Calculated properties

rhombohedral GaCu6Pd12 (R-3, rhombohedral) | DFT (r2SCAN) | formation energy from the elements -0.16 eV per atom
wurtz-stannite copper zinc silicon sulfide | hybrid DFT (HSE06) | atomic volume 18.3 A^3/atom [measured: volume 18.26 Å³/atom (296 K, diffraction)]